Calculated properties

## V4Pd5 (#139), (001) surface plane, thickness t = 5.5 Å
HISS results
remark: doubtful: it includes the strain energy of another functional's geometry
surface formation energy: 1.50 J/m^2

## Mg2ZrIr3 (Cmmm)
DFT (PBEsol) results
lowest optical phonon frequency at Γ (imaginary shown as negative): 79.32 cm-1

## Pt6Ni5Zn (Immm), (001) surface, 5.7 Å film
DFT (PBEsol) results
remark: doubtful: the k-mesh, or the interpolation on it, may be too coarse
net spin moment: 0.35 μB per atom

## TaRh2Ga (#123)
r2SCAN meta-GGA results
cell volume per atom: 14.5 Å³/atom

## Hf5Ta2C7 (P-1), neutral B interstitial, 28-atom cell
rev-vdW-DF2 results
DOS within ~0.4 eV of EF: 0.228 states/eV per atom

## Ca2CdSb2 (#62)
DFT (PBEsol) results
unit cell dimension a: 7.137 Å
b-axis lattice constant: 4.597 Å
cell parameter along the c axis: 17.36 Å
mass per unit volume: 5.085 g/cm3
average nearest-neighbour interatomic distance: 2.964 Å
minimum distance between any two atoms: 2.828 Å
observed: a = 7.254, b = 4.603, c = 17.521 Å (120 K, diffraction, on the paper's own axes)

## Cu4ZnAl (#12), (010) surface plane, thickness t = 7.0 Å
DFT (PBEsol) results
workfunction: 4.47 eV

## HfCo5 (#216), Ni-for-Co substitution (16-fold site), site fraction 1/20
r2SCAN meta-GGA results
DOS within ~0.4 eV of EF: 1.029 states/eV per atom
spin polarization ratio near the Fermi energy: -63.66 %
total spin magnetic moment of the cell: 28.96 μ_B
largest atomic spin magnetic moment: 1.877 μ_B

## Y2Rh3PdIn2 (#156), neutral antisite Pd on the Rh sublattice (next to 3 In, 1 Pd, 3 Rh and 4 Y), 32-atom supercell
r2SCAN+SOC results
DOS within ~0.4 eV of EF: 0.564 states/eV per atom

## ordered NbAs0.125P0.875 (#38), C-for-P substitution (site 3 of 5), site fraction 1/14
optPBE-vdW results
DOS within ~0.4 eV of EF: 0.387 states/eV per atom

## TaNb5C3 (#146), neutral Ta self-interstitial, 36-atom simulation cell, with respect to the elemental phases
TM results
remark: doubtful: it includes the strain energy of another functional's geometry
E_form: 6.92 eV

## rutile VO2 (P42/mnm), Y substituting for V, 1 in 8
HISS results
total spin magnetic moment of the cell: 6 μ_B
largest atomic spin magnetic moment: 0.899 μ_B